Within r²SCAN, Cd4MgS6Zn in P3m1, No. 156 is found to have a volume of 24.0 Å^3/atom.

AuMg5 in P4/mmm, No. 123 was studied in PBEsol, where its volume equals 20.9 Å^3/atom.

Within r²SCAN, chalcopyrite ZnSnN2 in I-42d (+1% uniaxial strain along [001]) is found to have a volume of 13.5 Å^3/atom.

CaYPdAg in F-43m was studied in MACE-MPA-0 (machine-learned potential), where its volume equals 23.1 Å^3/atom.

Within PET-OMat-S (machine-learned potential), Cd4Se5Sn in I4/mmm, No. 139 is found to have a volume of 24.5 Å^3/atom.

Within vdW-DF2, BaCaO3Pt in C2/m, No. 12 is found to have a volume of 16.8 Å^3/atom.

Within r²SCAN, Bi2CuO6Ru in R3, No. 146 (at 6 gigapascals) (remark: not the ground state; doubtful) is found to have a volume of 12.0 Å^3/atom.

Within r²SCAN, NbO5V in Pmn2_1, No. 31 (biaxial ε_∥ = +1.6%, (001) plane) is found to have a volume of 13.4 Å^3/atom.

InLuScZn in I4/mmm, No. 139 (biaxial ε_∥ = -1.5%, (110) plane) was studied in PBEsol, where its volume equals 20.6 Å^3/atom.

Within PBEsol, Ga2NP in P4/mmm, No. 123 (biaxial ε_∥ = +1.2%, (001) plane) is found to have a volume of 13.5 Å^3/atom.

Ti2Ir3Ga in P4/mmm was studied in revTPSS, where its volume equals 14.4 Å^3/atom.

Na4Ca4AsP3 in P-43m was studied in optB86b-vdW, where its volume equals 25.9 Å^3/atom.

HfNb3Mo2N6 in P3m1 was studied in PBEsol, where its volume equals 10.4 Å^3/atom.

V3W5 in Im-3m, No. 229 was studied in r²SCAN, where its volume equals 14.8 Å^3/atom.

Within PBEsol+D3(BJ), AlAs2Ga in P3m1, No. 156 is found to have a volume of 22.4 Å^3/atom.

Within LDA, Al3InN3P in Amm2, No. 38 is found to have a volume of 13.4 Å^3/atom.

Within HSE06, GePb2Sn in P3m1, No. 156 is found to have a volume of 35.0 Å^3/atom.

FeNi2Te4 in C2/m (+1% biaxial strain in the (001) plane) was studied in PBEsol, where its volume equals 19.4 Å^3/atom.

Within PBEsol, Cd2InN in P63/mmc is found to have a volume of 18.5 Å^3/atom.

Within OFR2, beta-strontium cyanamide is found to have a volume of 16.9 Å^3/atom. In the lab, SrCN2 (R-3m) shows a volume of 17.12 Å³/atom (293 K, diffraction).

Ba2InZn in P4/mmm, No. 123 was studied in LAK, where its volume equals 39.6 Å^3/atom.

Ag5Sn in C2, No. 5 was studied in PBEsol, where its volume equals 17.6 Å^3/atom.

Within r²SCAN+SOC, Cu2ZnZr in Fm-3m, No. 225 is found to have a volume of 14.6 Å^3/atom. Experimentally, Cu2ZnZr (Fm-3m) has a volume of 14.75 Å³/atom (diffraction).

Heusler NbRu2Ga in Fm-3m was studied in optPBE-vdW, where its volume equals 15.0 Å^3/atom.